| crystal | symmetry | case | method | remark | result | experiment |
|---|---|---|---|---|---|---|
| ScB₃N₄ | No. 115 | - | HSE06 | - | calculated energy band gap 1.3 eV | - |
| zinc(II) oxide | No. 186 | +1% biaxial strain in the (11-20) plane, other dimensions held | PBEsol | - | minimum optical phonon frequency ω_min at the Γ point (imaginary modes negative) 30.65 1/cm | - |
| Pd₂P | No. 225 | - | PET-OMAD-S (machine-learned potential) | - | volume 15 A^3/atom | - |
| Pb3CdTe4 | C2/m | - | r²SCAN | without LO-TO splitting | highest Γ-point phonon frequency 112 1/cm | - |
| AlSr₃O | No. 221 | on the lattice of Sr3InO | PBEsol | - | mean density of states in a window of roughly ±0.2 eV centred on E_F 1.013 states/eV per atom | - |
| CdPb₂S₂Se | No. 164 | - | HSE06 | - | calculated energy band gap 1.2 eV | - |
| RbLiPtF6 | P312 | - | SevenNet-0 (machine-learned potential) | without LO-TO splitting | highest Γ-point phonon frequency 562 1/cm | - |
| stannite Cu2HgSiTe4 | I-42m | +0.8% uniaxial strain along [100] | PBE0+SOC | - | calculated energy band gap 1.2 eV | - |
| cobalt digermanide | No. 64 | -0.75% biaxial strain in the (001) plane | HSE06 | - | calculated energy band gap 0.0 eV | unstrained CoGe2 (phase not stated): band gap 0 eV (metallic, no gap) |
| Cs₂TeI₄Cl₂ | No. 139 | - | r²SCAN | - | calculated energy band gap 1.7 eV | - |
| ordered Mg₀.₂Zn₀.₈S₀.₂Se₀.₈ | No. 119 | +1% uniaxial strain along [001] | HSE06 | - | cell length a 4.006 angstrom; unit cell dimension c 28.85 angstrom; calculated density 4.546 g/cm³; mean nearest-neighbor separation 2.453 angstrom; smallest first-neighbour distance of selenium 2.467 angstrom; longest Se bond length in the first coordination shell 2.556 angstrom | - |
| H₂MgO₂ | No. 8 | - | MACE-MPA-0 (machine-learned potential) | - | volume 8 A^3/atom | H2MgO2 (P-3m1): volume 8.15 Å³/atom (diffraction) |
| PtNiPd₄Ru₂Ge₄ | No. 121 | - | r²SCAN | - | calculated energy band gap 0.0 eV | - |
| PbScIO₆ | No. 149 | - | MS1 | - | m_h* (harmonic average over directions) 0.662 mₑ | - |
| TiCrSi4C6 | Pmm2 | - | r²SCAN | without LO-TO splitting | highest Γ-point phonon frequency 888 1/cm | - |
| TiSe | P63/mmc | -0.5% uniaxial strain along [0001] | rMS-RPBEl | - | calculated energy band gap 0.0 eV | - |